{"formula": "C3 Ir2 N1 Pt2 Sr4", "sg": "Fmmm, No. 69", "xc": "DFT (r2SCAN)", "volume per atom [Å^3/atom]": 20}
{"formula": "Mg2 Se1 Te1", "sg": "R-3m, No. 166", "xc": "PET-OMAD-S (machine-learned potential)", "G_H [GPa]": 34.99, "Hill-averaged Young's modulus [GPa]": 86.37, "C11 [GPa]": 97.38, "C12 [GPa]": 30.67, "C13 [GPa]": 33.21, "C33 [GPa]": 98.92}
{"formula": "CoNiW2Sb4", "sg": "P-3m1", "xc": "DFT-PBEsol", "formation energy per atom [eV/atom]": 0.2}
{"formula": "Sn2S2SeTe", "sg": "Pm", "xc": "r2SCAN+D3(BJ)", "highest Γ-point phonon frequency of the simulation cell [cm-1]": 301.8}
{"formula": "hafnium tin sulfide HfSn2S6", "sg": "P-31m, No. 162", "case": "cell parameters taken from HfTi2S6", "xc": "r2SCAN+D3(BJ)", "mean nearest-neighbour distance [Å]": 2.517, "avg. NN distance at the Sn site (6 neighbors) [Å]": 2.519}
{"formula": "Br4 Cs1 Ge1 Rb1", "sg": "I4mm, No. 107", "xc": "DFT-PBEsol", "remark": "doubtful: two programs disagree under PBEsol", "ε_∞ (isotropic average)": 5.335, "orientationally averaged refractive index in the long-wavelength limit": 2.310}
{"formula": "calcium oxide CaO2", "sg": "C2/c, No. 15", "case": "(001)-plane biaxial strain: -3%", "xc": "GW (G0W0 from r2SCAN)", "calculated minimum vertical band gap [eV]": 6.237}
{"formula": "hafnium sulfide Hf2S3", "sg": "R-3m, No. 166", "xc": "r2SCAN+rVV10", "volume per atom [Å^3/atom]": 20}
{"formula": "tetradymite-type Bi2Te2Se", "case": "shear strain of +5.4% between the [11-20] and [1-100] directions", "measured": "unstrained Bi2Te2Se (kawazulite, rhombohedral tetradymite-type, R-3m): band gap 0.28 eV (295 K, infrared transmission)", "xc": "r2SCAN+D3(BJ)", "calculated band gap E_g [eV]": 0.4}
{"formula": "copper germanide Cu7Ge", "sg": "Fm-3m, No. 225", "xc": "vdW-DF", "volume per atom [Å^3/atom]": 13}
{"formula": "3R-Lu2CCl2", "xc": "r2SCAN+D3(BJ)", "volume per atom [Å^3/atom]": 20}
{"formula": "B2 C1 Lu1 Ni2", "sg": "I4/mmm, No. 139", "case": "uniaxially strained by +0.5% along [001]", "xc": "SCAN", "electronic DOS in a window of about ±0.2 eV centered on the Fermi energy [states/eV per atom]": 0.493, "strain energy per atom [meV/atom]": 0.267, "σ_uniaxial (tensile > 0) [GPa]": 1.572}
{"formula": "In4 N2 P1 Sb1", "sg": "Cm, No. 8", "xc": "SevenNet-l3i5 (machine-learned potential)", "θ_D^el [K]": 208.0}
{"formula": "zirconium sulfide ZrS2", "sg": "R-3m, No. 166", "case": "(0001)-plane biaxial strain: +2%", "xc": "rev-vdW-DF2", "calculated minimum vertical band gap [eV]": 1.339}
{"formula": "magnesium gallium bismuth oxide Mg2GaBiO6", "sg": "R3, No. 146", "case": "(10-10)-plane biaxial strain: -1.5%", "xc": "DFT-PBEsol", "strain energy per atom [meV/atom]": 4.348, "average in-plane normal stress (+ tensile, − compressive) [GPa]": -4.265}
{"formula": "La-Ir-Ni-Pd compound La4Ir4NiPd", "sg": "C2/m, No. 12", "xc": "SevenNet-0 (machine-learned potential)", "S-wave velocity of the polycrystalline material [km/s]": 1.229, "θ_D^el [K]": 147.9}
{"formula": "Ge1 Ni1 Si1 Zr1", "sg": "Pmn21, No. 31", "xc": "PET-OMat-S (machine-learned potential)", "volume per atom [Å^3/atom]": 15}
{"formula": "Ag-Rh compound Ag2Rh5", "sg": "I4/mmm, No. 139", "case": "uniaxially strained by +3% along [001]", "xc": "DFT-PBEsol", "lowest zone-centre optic mode frequency (negative when imaginary) [cm-1]": 62.63}
{"formula": "mercury thallium tin iodide HgTl2SnI4", "sg": "C2/m, No. 12", "xc": "r2SCAN+SOC", "electron band mass [m0]": 0.31}
{"formula": "Al1 B1 Ga2 N4", "sg": "R3m, No. 160", "xc": "r2SCAN0+SOC", "calculated minimum vertical band gap [eV]": 5.391}
{"formula": "SrAgIn2Sn", "sg": "I4mm", "xc": "DFT (LDA)", "calculated band gap E_g [eV]": 0.0}
{"formula": "Al2 Au2 Se3 Te1", "sg": "C2, No. 5", "xc": "DFT-PBEsol", "remark": "doubtful", "ε_∞ (isotropic average)": 10.00, "orientationally averaged refractive index in the long-wavelength limit": 3.162}
{"formula": "As7 Sb1 Ta4", "sg": "P1, No. 1", "xc": "DFT (r2SCAN)", "mean nearest-neighbour (NN) distance of antimony for a coordination number of 5 [Å]": 2.759}
{"formula": "Al4 In2 P3 Sb3", "sg": "P3m1, No. 156", "xc": "r2SCAN+SOC", "remark": "doubtful: it includes the strain energy of another functional's geometry", "formation energy per atom [eV/atom]": -0.4}
{"formula": "TaNbCr4C4N2", "sg": "Imm2", "xc": "rMS-RPBEl", "electronic DOS in a window of about ±0.4 eV centered on the Fermi energy [states/eV per atom]": 0.340, "mixing energy relative to NbCr2C2N and TaCr2C2N in the Amm2 structure [meV/atom]": 0.238}
{"formula": "Ti-Nb-Cu-Al compound TiNbCuAl3", "sg": "R3m, No. 160", "xc": "DFT (r2SCAN)", "calculated density [g cm⁻³]": 5.248, "mean nearest-neighbour distance [Å]": 2.621, "mean nearest-neighbour (NN) distance of niobium for a coordination number of 16 [Å]": 2.986, "mean nearest-neighbour (NN) distance of titanium for a coordination number of 16 [Å]": 2.987}
{"formula": "Fe-Pd-Cu compound FePdCu2", "sg": "P4mm, No. 99", "case": "uniaxially strained by -2% along [100]", "xc": "MACE-MPA-0 (machine-learned potential)", "remark": "without LO-TO splitting", "maximum zone-center phonon frequency (no LO-TO splitting) [cm-1]": 230}
{"formula": "MgZn2CdSTe3", "sg": "Pm", "xc": "evGW@r2SCAN", "calculated band gap E_g [eV]": 2.2}
{"formula": "Sc-Co-Zn compound ScCo4Zn", "sg": "F-43m, No. 216", "case": "uniaxial strain ∥ [111]: +4.5%, transverse dimensions constant", "xc": "r2SCAN+rVV10", "magnetization M [μ_B/atom]": 1.0}
{"formula": "Mg1 S2 Te2 Zn3", "sg": "Amm2, No. 38", "xc": "DFT-PBEsol", "hole conductivity effective mass (directional harmonic mean) [m0]": 0.315, "G_H [GPa]": 23.01, "Hill-averaged Young's modulus [GPa]": 60.61, "Poisson's ratio (Voigt–Reuss–Hill average)": 0.317, "polycrystalline P-wave velocity [km/s]": 4.314}
{"formula": "indium aluminum nitride In3AlN4", "sg": "Amm2, No. 38", "xc": "revPBE0", "calculated band gap E_g [eV]": 1.9}
{"formula": "Li2 Mg1 S1 Se3 Si1", "sg": "Cm, No. 8", "xc": "DFT-PBEsol", "θ_D^el [K]": 264.0}